Simulation summary

formula	symmetry	method	remark	result	experimental value
Be4CdZn3Te8	P3m1	DFT (r2SCAN)	-	lattice parameter along the a axis 4.179 Å; c 27.86 Å; ρ_calc 5.382 g cm⁻³; ⟨dNN⟩ 2.524 Å	-
AgCN	P6mm	HSE06+D3(BJ)	doubtful: it includes the strain energy of another functional's geometry	formation enthalpy 0.6 eV per atom	AgCN (R3m): formation enthalpy 146.2 kJ/mol (298 K)
Cu2CdSiS4	Pc	DFT-PBEsol	-	volume 19 Å³ per atom	Cu2CdSiS4 (Pmn21): volume 19.24 Å³/atom (diffraction)
ZrTaHf2 intermetallic	Fm-3m	LDA (VWN)	-	average DOS within approximately ±0.2 eV of the Fermi level 1.902 states/eV per atom; Fermi-surface average of vF 3.539 10⁵ m/s	-
cinnabar (HgS)	-	DFT (r2SCAN)	-	bulk modulus 18 GPa	bulk modulus 19.4 GPa (powder, high-pressure X-ray diffraction to 20 GPa)
magnesium copper nitride MgCuN	P4_2/mmc	MACE-MPA-0 (machine-learned potential)	-	volume 13 Å³ per atom	-
Ni9CdIn2	P-3m1	DFT-PBEsol	-	net spin moment 0.2 Bohr magnetons per atom	-
BeZn3Se3Te	P3m1	DFT-PBEsol	doubtful	lattice thermal conductivity κL along c at 300 K 7.035 W/mK	-